With DFT-r2SCAN, we obtain for MnRu2Al3 [P-3m1] a cell volume per atom of 13.4 Å3/atom.
Calculations on calcium hexafluorotitanate [Fm-3m, No. 225] with DFT-r2SCAN yield a cell volume per atom of 17.5 Å3/atom. In the lab, CaTiF6 (R-3m) shows a volume of 16.99 Å³/atom (diffraction).
Calculations on Tl5Si2 [Imma, No. 74] with DFT-r2SCAN yield a cell volume per atom of 27.3 Å3/atom.
Calculations on Zr7B8N3 [P-3m1, No. 164] with DFT-r2SCAN yield a cell volume per atom of 10.9 Å3/atom.
With DFT-r2SCAN, we obtain for MgTa [Cmme] a cell volume per atom of 19.6 Å3/atom.
With r2SCAN+rVV10, we obtain for Sr2AuBi [Fm-3m, No. 225] a cell volume per atom of 30.9 Å3/atom.
With DFT-r2SCAN, we obtain for MnGeSi2N5 [P2_1/m, No. 11] a cell volume per atom of 11.1 Å3/atom.
With DFT-r2SCAN, we obtain for La2AlWN5 [P42/mbc] a cell volume per atom of 13.3 Å3/atom.